First-principles data

Calculations on C14 ZrFe$_{2}$ (pressure: 4.5 GPa) with PBE yield a net magnetization of 1.0 μB per atom. Measurements on ZrFe2 (MgCu2 type, Fd-3m) at ambient pressure find a saturation moment per atom of 1.03 μB.

With LDA, we obtain for rock-salt GeSe a ΔH$_{f}$ of -0.2 eV per atom. Experimentally, GeSe (Pnma) has a formation enthalpy of -50.3 kJ/mol, or -0.26066 eV/atom (298.15 K).

With CHGNet 0.3.0+D3(BJ) (machine-learned potential), we obtain for HfPtS4 (P2/m) (+3% biaxial strain in the (100) plane) (remark: doubtful: it relaxed to a cell whose proportions differ from the given one's by over 8%) an E(ε) − E(0) of 9.888 meV/atom and a mean biaxial stress (tension positive) of 2.752 GPa.

With HSE06@PBE, we obtain for orthorhombic Ga$_{2}$AlN$_{3}$ (Immm) (-3% [100] uniaxial strain) a calculated electronic band gap of 2.4 eV. Measurements on Ga2AlN3 (alloy, P63mc) find a band gap of 4.09 eV (film, photoluminescence peak).

Calculations on monoclinic NbWV$_{2}$O$_{8}$ (P2/m) with PET-OMat-S (machine-learned potential) (remark: doubtful: it relaxed to a cell whose proportions differ from the given one's by over 8%) yield a modulus of rigidity (Hill average) of 62.04 GPa, a Young's modulus E in the Hill approximation of 168.7 GPa, a ν$_{VRH}$ of 0.360, an aggregate compressional wave velocity V$_{P}$ of 6.830 km s⁻¹, a v$_{t}$ (polycrystal) of 3.195 km s⁻¹ and an elastic Debye temperature θ$_{D}$ of 474.0 K.

Calculations on GeSi2 (C2/c) with PBE yield a length of lattice vector a of 11.75 Å, a lattice parameter b of 6.787 Å, a c-axis length of 7.569 Å, a crystallographic density D$_{x}$ of 3.314 g/cc, an average distance from each atom to its closest neighbor of 2.380 Å and an angle between the a and c axes of the conventional cell of 121.2 deg.

Calculations on rhombohedral BiNiO$_{3}$ (R3c) (biaxial ε$_{∥}$ = -0.5%, (0001) plane) with PBEsol yield an atomic volume of 11 A^3/atom.

Calculations on monoclinic YInN$_{2}$ (Cm) (biaxial ε$_{∥}$ = +3.6%, (010) plane) with PBEsol yield a conduction-band effective mass of 0.14 m₀.

With MACE-MPA-0 (machine-learned potential), we obtain for monoclinic ordered PbS$_{0.375}$Se$_{0.625}$ (P2/m) an E − E(Pm ordering) of -0.471 meV/atom.

With PBE, we obtain for trigonal CrFeSb$_{2}$ (P-3m1) a DOS within ~0.2 eV of E$_{F}$ of 0.770 states/eV per atom, an average Fermi velocity of 3.171 10⁵ m/s, a degree of spin polarisation around E$_{F}$ of 53.19 % and a maximum site-projected spin moment of 2.624 μB.

Calculations on tetragonal Fe$_{2}$CoPd (P4/mmm) (biaxial ε$_{∥}$ = -1.5%, (001) plane) with EAM (force field) yield an E(ε) − E(0) of 0.692 meV/atom and a mean biaxial stress (tension positive) of -0.692 GPa.

With PET-MAD-S 1.6 (machine-learned potential), we obtain for trigonal V$_{2}$TiC$_{3}$ (P-3m1) a lowest optical phonon frequency at Γ (imaginary shown as negative) of 166.6 1/cm.

Calculations on tetragonal ordered BaZr$_{0.5}$Ti$_{0.5}$O$_{3}$ (P4/mmm) (-1% [001] uniaxial strain) with PET-MAD-S 1.6+D3(BJ) (machine-learned potential) yield an atomic volume of 14 A^3/atom.

Calculations on orthorhombic CdZnSnO$_{4}$ (Imma) (-1.5% [100] uniaxial strain) with LDA yield a calculated minimum direct band gap of 0.486 eV.

With PBE, we obtain for monoclinic TaNb$_{2}$VO$_{10}$ (Pm) (pressure: 3 GPa) a conduction-band effective mass of 1.72 m₀.

With PBE, we obtain for monoclinic Sn$_{2}$Si$_{4}$C$_{5}$Ge (Pm) a calculated electronic band gap of 0.0 eV.

With PBEsol, we obtain for dhcp Al (biaxial ε$_{∥}$ = +2%, (0001) plane) (remark: without LO-TO splitting) a highest optical phonon frequency at Γ of 327 1/cm.

Calculations on orthorhombic ordered PdGe$_{0.5}$Si$_{0.5}$ (Pmn2$_{1}$) (biaxial ε$_{∥}$ = -3%, (010) plane) with PBEsol yield an atomic volume of 15 A^3/atom.

With LDA, we obtain for trigonal ordered Sn$_{0.4375}$Ge$_{0.125}$Si$_{0.4375}$ (P3m1) a DOS within ~0.4 eV of E$_{F}$ of 0.173 states/eV per atom.

Calculations on tetragonal PbBiSbTe$_{4}$ (I-4m2) with r2SCAN yield an atomic volume of 36 A^3/atom.

Calculations on rhombohedral ordered RuGe$_{0.25}$Si$_{0.75}$ (R3) with PBEsol0 (remark: doubtful: the step to a band edge, which was taken from another method's bands, may not hold here) yield a calculated electronic band gap of 1.3 eV.

Calculations on a two-dimensional structure of Sc$_{3}$In$_{2}$GaSe$_{6}$Te$_{3}$ with HSE06 (remark: doubtful: the step to a band edge, which was taken from another method's bands, may not hold here) yield an ionization potential of 5.7 eV.

With rVV10, we obtain for trigonal Ge$_{2}$Ga$_{2}$Te$_{5}$ (P-3m1) (same cell size and shape as Ge$_{2}$Sb$_{2}$Te$_{5}$) an average distance from each atom to its closest neighbor of 2.936 Å and a ⟨d$_{NN}$⟩ (Ga site, 6-fold coordination) of 3.057 Å.

Calculations on monoclinic CdMnTe$_{2}$ (Cm) with SevenNet-0+D3(BJ) (machine-learned potential) yield an atomic volume of 32 A^3/atom.

With LDA, we obtain for tetragonal CoIrAl$_{2}$ (P4/mmm) a net magnetization of 0.0 μB per atom.

With PBEsol, we obtain for a two-dimensional structure of GeS (biaxially strained in plane by +1%) (remark: doubtful: it relaxed to a cell whose proportions differ from the given one's by over 8%) an E(ε) − E(0) of 1.488 meV/atom and an average in-plane stress (tensile positive) of 0.646 N/m.

Calculations on orthorhombic ordered Hf$_{0.5}$Zr$_{0.5}$O$_{2}$ (Pmmn) (+1% [010] uniaxial strain) with PBEsol yield an atomic volume of 11 A^3/atom.

With PBEsol+U, we obtain for a two-dimensional structure of CrSBr (ΔL/L$_{0}$ = +2.4% along the in-plane direction orthogonal to a shortest lattice vector, other dimensions clamped) an ionization potential of 6.5 eV.

With r²SCAN+D3(BJ), we obtain for In3SbSeTe5 (Cm) (remark: doubtful) a DOS within ~0.2 eV of E$_{F}$ of 0.158 states/eV per atom.

Calculations on orthorhombic Ba$_{2}$TiSnO$_{6}$ (Pmm2) with PET-OMAD-S (machine-learned potential) yield an atomic volume of 13 A^3/atom.

Calculations on wurtzite AlAs (P63mc) (+2.4% biaxial strain in the (10-10) plane) with PBEsol yield a c-axis length of 6.747 Å, a crystallographic density D$_{x}$ of 3.576 g/cc, an average distance from each atom to its closest neighbor of 2.465 Å, a minimum first-shell coordination distance d$_{min}$ of Al of 2.465 Å, a first-shell Al bond distance (max.) of 2.510 Å and an out-of-plane strain normal to (10-10) of -1.546 %. As measured, unstrained AlAs (zincblende, F-43m) has a density of 3.76 g/cm³.

With PBE, we obtain for SrMg2N2 (P-3m1) (-3.6% biaxial strain in the (0001) plane) an atomic volume of 14 A^3/atom.